Computed values

We ran PET-OMAD-S (machine-learned potential) on ordered In0.25Ga0.25Al0.5N (space group P1) and found that its mean atomic volume is 11.8 Å^3/atom. We ran DFT (PBEsol) on ordered NbAs0.5P0.5 (space group Cm) (-2% [001] uniaxial strain) and found that its mean atomic volume is 16.2 Å^3/atom. We ran PBE+D3(BJ) on tsumoite (bismuth monotelluride) (biaxially strained by -1.5% in the (0001) plane) and found that its mean atomic volume is 33.0 Å^3/atom. As measured, unstrained BiTe (P-3m1) has a volume of 33.89 Å³/atom (diffraction). We ran DFT-LDA on hcp hafnium and found that its mean atomic volume is 20.7 Å^3/atom. In experiments on Hf (P63/mmc), the volume is 22.38 Å³/atom (diffraction). When SnSiO4 (space group F-43m) is calculated with DFT (PBE), the mean atomic volume is 22.8 Å^3/atom. When rocksalt cobalt(II) oxide is calculated with rigid-ion Morse (force field) (remark: not the ground state), the mean atomic volume is 9.5 Å^3/atom. Experimentally, it has a volume of 9.65 Å³/atom (diffraction). When ordered BaZr0.5Ti0.5O3 (space group P4/mmm) (biaxially strained by +1% in the (110) plane) is calculated with DFT (r2SCAN), the mean atomic volume is 14.0 Å^3/atom. We ran DFT (PBEsol) on KSc3VP4 (space group P-43m) (biaxially strained by +2.4% in the (001) plane) and found that its mean atomic volume is 26.9 Å^3/atom. We ran DFT (PBE) on Ir2PtCuAl4 (space group Pm) (-2% [100] uniaxial strain) and found that its mean atomic volume is 14.3 Å^3/atom. When ordered Ga0.5Al0.5Sb (space group Cm) (biaxially strained by +2% in the (001) plane) is calculated with DFT (PBE), the mean atomic volume is 24.4 Å^3/atom. We ran CHGNet 0.3.0 (machine-learned potential) on Ti2NbMoS8 (space group C2/m) and found that its mean atomic volume is 19.2 Å^3/atom. When ordered Sc0.5In0.5N (space group R-3m) is calculated with rev-vdW-DF2, the mean atomic volume is 12.1 Å^3/atom. When niobium monohydride (NbH) (space group I4/mmm) (biaxially strained by -1.5% in the (001) plane) is calculated with DFT (r2SCAN), the mean atomic volume is 9.9 Å^3/atom. When ordered In0.75Al0.25P0.25As0.75 (space group Pm) is calculated with DFT (PBE), the mean atomic volume is 27.4 Å^3/atom. When ordered Mg0.5Cd0.5Te (space group P-4m2) is calculated with PET-MAD-S 1.6 (machine-learned potential), the mean atomic volume is 34.4 Å^3/atom. When SrYbMg4Sb4 (space group P2/m) is calculated with PET-OMat-S (machine-learned potential), the mean atomic volume is 28.7 Å^3/atom. When ordered InTe0.25Se0.5S0.25 (space group Fmm2) (biaxially strained by -3% in the (001) plane) is calculated with DFT (r2SCAN), the mean atomic volume is 28.1 Å^3/atom. We ran PET-OMAD-S (machine-learned potential) on K2TaVO6 (space group P4/mmm) (4 GPa) and found that its mean atomic volume is 11.5 Å^3/atom. We ran DFT (r2SCAN) on ordered ZnS0.6Se0.4 (space group Cm) (+3% [001] uniaxial strain) and found that its mean atomic volume is 21.1 Å^3/atom. We ran MACE-MPA-0 (machine-learned potential) on fcc palladium (biaxially strained by -2% in the (001) plane) and found that its mean atomic volume is 15.3 Å^3/atom. Measurements on unstrained Pd (Fm-3m) find a volume of 14.75 Å³/atom (diffraction). When Y4AgNiO8 (space group Cmmm) is calculated with PBE+U, the mean atomic volume is 13.2 Å^3/atom. When R8 silicon (space group R-3) is calculated with DFT (r2SCAN), the mean atomic volume is 18.1 Å^3/atom. When Si (Fd-3m) is measured, the volume is 20.02 Å³/atom (300 K, diffraction). When ordered HfS0.5Se0.5Te (space group P3m1) (P3m1-ordered, unlike-pair fraction 20%) is calculated with PBE+D3(BJ), the mean atomic volume is 25.9 Å^3/atom. When NbWO5 (space group I4mm) (3 GPa) is calculated with PET-OMat-S (machine-learned potential), the mean atomic volume is 18.8 Å^3/atom.